Simulation summary

DFT-LDA gives cubic lithium fluoride (Fm$\bar{3}$m) (-1.6% biaxial strain in the (110) plane) an atomic volume of 7.6 Å³/atom. Experimentally, unstrained LiF (Fm-3m) has a volume of 8.17 Å³/atom (diffraction).
r2SCAN+SOC predicts that VMoGe4 (C2/m) has an atomic volume of 14.8 Å³/atom.
MACE-MPA-0 (machine-learned potential) gives orthorhombic calcium germanide (CaGe) (Cmcm) an atomic volume of 24.9 Å³/atom.
HSE06 hybrid DFT gives ZnInAsSe (R3m) an atomic volume of 26.0 Å³/atom.
DFT (PBEsol) predicts that rhombohedral Pd-Pb compound Pd$_{5}$Pb (R32) has an atomic volume of 15.8 Å³/atom.
r2SCAN meta-GGA gives RuRh2Al4 (Cmmm) an atomic volume of 14.7 Å³/atom.
r2SCAN+SOC predicts that NbAu (Cmme) has an atomic volume of 17.6 Å³/atom.
HSE06 hybrid DFT predicts that tetragonal Au$_{2}$ZnSiSe$_{4}$ (I$\bar{4}$) has an atomic volume of 23.9 Å³/atom.
PET-MAD-S 1.6 (machine-learned potential) gives tetragonal ordered MgSe$_{0.5}$Te$_{0.5}$ (I$\bar{4}$2d) (at 6 GPa) an atomic volume of 26.5 Å³/atom.
r2SCAN meta-GGA gives tetragonal silver copper indium telluride (AgCuIn$_{2}$Te$_{4}$) (I$\bar{4}$2m) an atomic volume of 32.1 Å³/atom.
sX-LDA gives In4P3As (Pmm2) an atomic volume of 25.8 Å³/atom.
vdW-DF-cx predicts that trigonal silicon(IV) oxide (P$\bar{3}$m1) has an atomic volume of 9.7 Å³/atom. When SiO2 (P3121) is measured, the volume is 12.62 Å³/atom (diffraction).